Task: estimate the HSE06@PBE result for RbNaH₂O₂ [Pm].
Answer: calculated width of the largest electronic gap close to EF 4.340 eV and calculated energy of the lowest unoccupied state relative to the highest occupied state 4.340 eV

Q: What does r²SCAN give for TiCrP [P6̄2m]?
A: The electronic DOS in a window of about ±0.4 eV centered on the Fermi energy is 0.581 states/eV per atom.

Q: What does WC give for the (010) surface of Ta3CN2 [Amm2] (9.2 Å film) (remark: doubtful: it includes the strain energy of another functional's geometry)?
A: The E_surf is 3.60 J/m².

Task: estimate the MACE-MPA-0 (machine-learned potential) result for ordered BaGe₀.₅Si₀.₅ [Amm2].
Answer: incompressibility 30 GPa

Q: What does optB88-vdW give for a (010) slab of PtNiCu₂ [C2/m] (slab thickness = 5.3 Å)?
A: The electronic DOS in a window of about ±0.2 eV centered on the Fermi energy is 1.294 states/eV per atom.

Q: What does LDA give for a (100) slab of lithium nickel oxide [C2/m] (slab thickness = 9.5 Å) (remark: doubtful: the gap is so narrow that the bands may be crossed or inverted)?
A: The calculated E_gap is 0.05 eV.
When bulk LiNiO2 (R-3m) is measured, the band gap is 0.4 eV (powder).

Task: estimate the GFN1-xTB (tight binding) result for CuAu-ordered GaAs₀.₅P₀.₅ [P4̄m2].
Answer: Debye temperature (elastic) 315.8 K

Task: estimate the HSE06@PBE result for a (110) slab of thortveitite-type magnesium pyrophosphate (slab thickness = 15.0 Å).
Answer: ionisation energy 8.73 eV

Task: estimate the GGA-PBEsol result for CaPbMo₂O₈ [I4̄].
Answer: a-axis lattice constant 5.325 Å and c-axis length 11.66 Å

Q: What does r²SCAN give for a V_Zn× center in zinc germanium phosphide [P4̄m2] (cell size N_atoms = 32)?
A: The mean radial displacement of the defect's first coordination shell (positive outward) is -0.191 Å and the maximum atomic displacement in the host lattice is 0.220 Å.

Q: What does GGA-PBEsol give for a Li_Ge× center (4-fold site) in LiSr₂Ge₃ [Pnnm] (cell size N_atoms = 48)?
A: The mean radial displacement of the defect's first coordination shell (positive outward) is 0.084 Å and the maximum atomic displacement in the host lattice is 0.192 Å.

Task: estimate the r²SCAN result for a (110) slab of chalcopyrite copper indium sulfide [I4̄2d] (slab thickness = 3.9 Å).
Answer: nearest-neighbor distance averaged over all atoms 2.308 Å, height difference between the highest and lowest nuclei in the film 2.514 Å and shortest interatomic contact 2.205 Å

Q: What does HSE give for a Ge_As center in Ba₂Mn₃As₂O₂ [I4̄m2] (1 out of 8)?
A: The M_tot per cell is 19 μB and the maximum local spin moment is 3.980 μB.

Task: estimate the optB88-vdW result for LaIrSi₃ [I4mm].
Answer: electronic DOS in a window of about ±0.4 eV centered on the Fermi energy 0.321 states/eV per atom

Q: What does SevenNet-l3i5 (machine-learned potential) give for Li5Bi [R32]?
A: The softest optical mode frequency at q = 0 (negative if unstable) is 110.2 cm⁻¹.

Task: estimate the revTPSS result for SrPbZrNbO₆ [P2/m].
Answer: calculated E_gap 0.00 eV

Task: estimate the GGA-PBEsol result for the (11-20) surface of NiAs-type CrSb [P63/mmc] (4.0 Å film) (remark: doubtful: it includes the strain energy of another functional's geometry).
Answer: E_surf 0.99 J/m²

Q: What does PBE+D3(BJ) give for Se2S7 [P1] (remark: doubtful: the result may have an error that comes from the set-up or the analysis)?
A: The electron effective mass m* is 1.87 m_e.

Q: What does GGA-PBEsol give for a V_Sc× center (site 2 of 3) in Sc₅InN₆ [P2/m] (cell size N_atoms = 24)?
A: The mean radial displacement of the defect's first coordination shell (positive outward) is 0.135 Å and the maximum atomic displacement in the host lattice is 0.138 Å.

Q: What does HSE06@PBE give for a sheet of Ge4Se3Te [Cmc21] (1 layer)?
A: The conduction band minimum below the vacuum level is 3.25 eV.

Task: estimate the GGA-PBEsol result for W₂PN₃ [Cm].
Answer: incompressibility 299 GPa

Q: What does GGA-PBEsol give for magnesium molybdate [Cmcm] (remark: doubtful)?
A: The electron effective mass m* is 3.11 m_e.

Task: estimate the PBE+D3(BJ) result for a two-dimensional (2D) nanosheet of MoSSe [Cm] (layer number N = 1).
Answer: cleavage energy 0.55 J/m²

Task: estimate the PET-MAD-S 1.6+D3(BJ) (machine-learned potential) result for SnGeSb4Te8 [Cm].
Answer: incompressibility 31 GPa